How well do first-principles methods describe C7H10N2O5 (P21)?

Volume. Calculations give 8.07 Å³/atom with r2SCAN+rVV10. In the lab it is 8.48 Å³/atom (110 K, diffraction).